MoWSe₄ (P6̄m2, No. 187) ((0001) in-plane biaxial strain of +2.4%) was studied in PBE+D3(BJ), where its mean atomic volume equals 21 A^3/atom.
Within DFT (PBEsol), ZnHgSTe (P3m1, No. 156) ((0001) in-plane biaxial strain of -0.75%) is found to have a mean atomic volume of 26 A^3/atom.
B₂NP (P6̄m2, No. 187) (at 6 GPa) was studied in vdW-DF, where its mean atomic volume equals 12 A^3/atom.
Within DFT (PBEsol), AuAgSb (P4/nmm) is found to have a mean atomic volume of 21 A^3/atom.
Mo₃TiGe₈ (Pm, No. 6) (under uniaxial strain of -1% in the [100] direction) was studied in DFT (PBEsol), where its mean atomic volume equals 16 A^3/atom.
Within GFN1-xTB (tight binding), SnGe (I4̄m2, No. 119) ((001) in-plane biaxial strain of +1.6%) is found to have a mean atomic volume of 29 A^3/atom.
B2 AlRu (Pm-3m) was studied in DFT (PBE), where its mean atomic volume equals 14 A^3/atom. When it is measured, the volume is 13.39 Å³/atom (diffraction).
Mn (Im3̄m, No. 229) was studied in PET-OMat-S (machine-learned potential), where its mean atomic volume equals 11 A^3/atom. In the lab, Mn (I-43m) shows a volume of 12.21 Å³/atom (298 K, diffraction).